{"compound": "Lu7CsS11", "space_group": "Cmce, no. 64", "method": "r²SCAN+rVV10", "formation enthalpy [eV/atom]": -2.31}
{"compound": "MgCu2-type V2Zr", "method": "rev-vdW-DF2", "formation enthalpy [eV/atom]": 0.04}
{"compound": "Ag8SiS6", "space_group": "Pna21", "method": "vdW-DF3-opt2", "remark": "it relaxed far from the starting structure", "formation enthalpy [eV/atom]": -0.22}
{"compound": "Mo3Ni2O8", "space_group": "P6_3mc, no. 186", "method": "LDA", "formation enthalpy [eV/atom]": -1.83}
{"compound": "gamma-Sn3N4", "method": "PBE0", "formation enthalpy [eV/atom]": 0.22}
{"compound": "Mn2O3", "space_group": "Pbca, no. 61", "experimental value": "formation enthalpy -958 kJ/mol (orthorhombic)", "method": "B3LYP", "formation enthalpy [eV/atom]": -2.07}
{"compound": "marshite (CuI)", "experimental value": "formation enthalpy -67.8 kJ/mol (298.15 K)", "method": "rev-vdW-DF2", "formation enthalpy [eV/atom]": -0.13}
{"compound": "MnYO3", "space_group": "P6_3cm, no. 185", "method": "PBE", "formation enthalpy [eV/atom]": -2.67}
{"compound": "yellow-phase CsSnI3", "space_group": "Pnma", "method": "rev-vdW-DF2", "formation enthalpy [eV/atom]": -0.99}
{"compound": "Cr3C2", "space_group": "Pnma", "experimental value": "formation enthalpy -88.8 kJ/mol (orthorhombic, 298 K)", "method": "BLYP", "formation enthalpy [eV/atom]": -0.01}
{"compound": "schreibersite (Fe3P)", "experimental value": "formation enthalpy -39.1 kcal/mol (298 K)", "method": "revPBE", "formation enthalpy [eV/atom]": -0.33}
{"compound": "B1 NaI", "experimental value": "formation enthalpy -287.7 kJ/mol, or -1.491 eV/atom (compiled standard enthalpy)", "method": "optB86b-vdW", "formation enthalpy [eV/atom]": -1.32}
{"compound": "Al3Pd2Sm", "space_group": "P6/mmm, no. 191", "method": "PBE+D3", "formation enthalpy [eV/atom]": -0.84}
{"compound": "orthorhombic MnTbO3", "method": "RPBE", "formation enthalpy [eV/atom]": -2.49}
{"compound": "VTl3S4", "space_group": "I-43m, no. 217", "method": "MS2", "formation enthalpy [eV/atom]": -0.60}
{"compound": "skutterudite IrSb3", "experimental value": "formation enthalpy -182 kJ/mol (powder, high-temperature direct synthesis calorimetry)", "method": "HSEsol", "formation enthalpy [eV/atom]": -0.51}
{"compound": "Mg10Si3O18H4", "space_group": "Pnn2, no. 34", "experimental value": "Mg10Si3O18H4 (superhydrous B, Pnnm): formation enthalpy -9328 kJ/mol, or -2.762 eV/atom (298 K, drop-solution calorimetry)", "method": "rVV10", "formation enthalpy [eV/atom]": -2.64}
{"compound": "CdBiO2Cl", "space_group": "P2_1/m, no. 11", "method": "BLYP", "remark": "it relaxed far from the starting structure", "formation enthalpy [eV/atom]": -1.23}
{"compound": "CeS", "space_group": "Fm-3m", "experimental value": "formation enthalpy -459.4 kJ/mol (298 K)", "method": "BEEF-vdW", "formation enthalpy [eV/atom]": -2.10}
{"compound": "Ga2SrO4", "space_group": "P2_1/c, no. 14", "method": "PBEsol", "formation enthalpy [eV/atom]": -2.29}
{"compound": "Ni3Ta", "space_group": "P2_1/m, no. 11", "method": "r2SCAN", "formation enthalpy [eV/atom]": -0.34}
{"compound": "manganosite (MnO)", "experimental value": "formation enthalpy -92 kcal/mol (manganosite, 298 K)", "method": "rev-vdW-DF2", "formation enthalpy [eV/atom]": -1.39}
{"compound": "Ni3TeO6", "space_group": "R3, no. 146", "experimental value": "formation enthalpy -1265 kJ/mol (powder, 298 K, transpiration vapour pressure)", "method": "r2SCAN", "formation enthalpy [eV/atom]": -1.18}
{"compound": "magnetoplumbite-type Fe12SrO19", "method": "PBE0", "formation enthalpy [eV/atom]": -1.85}
{"compound": "ZrS3", "space_group": "P2_1/m, no. 11", "experimental value": "formation enthalpy -619.8 kJ/mol (powder, assessed value from Chemical Thermodynamics of Zirconium)", "method": "r2SCAN", "formation enthalpy [eV/atom]": -1.42}
{"compound": "Bi2O2Se", "space_group": "I4/mmm, no. 139", "experimental value": "formation enthalpy -438 kJ/mol (give or take 0.035, at 298 K, from decomposition pressures)", "method": "rev-vdW-DF2", "formation enthalpy [eV/atom]": -1.07}
{"compound": "Tl2BiP2S7", "space_group": "C2/c", "method": "PBEsol", "formation enthalpy [eV/atom]": -0.39}
{"compound": "perovskite KMgF3", "space_group": "Pm-3m", "method": "r2SCAN", "formation enthalpy [eV/atom]": -3.58}
{"compound": "SnBa2CsS4Cl", "space_group": "P2_1/c, no. 14", "method": "HSEsol", "formation enthalpy [eV/atom]": -1.75}
{"compound": "GdNO5H2", "space_group": "P2_1, no. 4", "method": "LAK", "formation enthalpy [eV/atom]": -1.63}
{"compound": "CsInCl3", "space_group": "I4/m", "method": "r²SCAN+D3", "formation enthalpy [eV/atom]": -1.79}
{"compound": "B2 CoTi", "space_group": "Pm-3m, no. 221", "experimental value": "formation enthalpy -82.6 kJ/mol, or -0.428 eV/atom (298 K, direct synthesis calorimetry)", "method": "r2SCAN", "formation enthalpy [eV/atom]": -0.41}